Experiment gives HfF4 (C2/c) a volume of 11.89 Å³/atom (diffraction). With r2SCAN0, we obtain for HfF4 (P42/m) an atomic volume of 11.8 A^3/atom. With DFT (r2SCAN), we obtain for Nb4Ru (C2/m, monoclinic) an atomic volume of 17.0 A^3/atom.